First-principles data

1. ordered HgS0.5Se0.25Te0.25 (P3m1), P3m1 ordering, 30% unlike pairs: PBE+D3 energy measured from that of the P3m1 ordering with an unlike-pair fraction of 20% -0.614 meV per atom
2. LaYO3 (P3m1): DFT (PBE) lowest Γ-point phonon frequency excluding acoustic modes (imaginary reported as negative) 112.7 cm⁻¹, direction-averaged optical dielectric constant 4.612, long-wavelength refractive index n∞ averaged over polarisation directions 2.148, ne − no -0.046
3. Mg6ZnS7 (R-3m): MACE-MPA-0 (machine-learned potential) Voigt–Reuss–Hill shear modulus 43.51 GPa, isotropic Young's modulus in the Voigt–Reuss–Hill (VRH) scheme 108.6 GPa, elastic tensor component C11 133.8 GPa, elastic tensor component C12 44.93 GPa, elastic tensor component C13 37.11 GPa, elastic tensor component C33 140.7 GPa
4. zinc-blende ZnS: DFT (PBE) theoretical Eg (direct) 2.015 eV; vs observed: band gap 3.7 eV (sphalerite, 0 K)
5. MoPt2-type VPt2: MACE-MPA-0 (machine-learned potential) formation energy -0.5 eV atom⁻¹; vs observed: formation enthalpy -111.6 kJ/mol (direct synthesis calorimetry at 1473 K)
6. Pd3Nb2S8 (Pbam), on the lattice of Pd3Nb2Se8: DFT (r2SCAN) theoretical energy band gap 0.8 eV
7. In3Al4P5As2 (Cm), [001]–[010] shear strain: +1.2%: DFT (PBE) reciprocal of the direction-averaged inverse hole effective mass 0.258 m_e, E(ε) − E(0) 0.488 meV per atom, tangential stress 0.549 GPa
8. CaZrPd4P4 (C2/m), (100) plane strained biaxially by +1%: DFT (r2SCAN) D(E) averaged from about 0.2 eV below to about 0.2 eV above EF 0.308 states/eV per atom, E(ε) − E(0) 1.451 meV per atom, mean in-plane normal stress in the tension-positive convention 1.525 GPa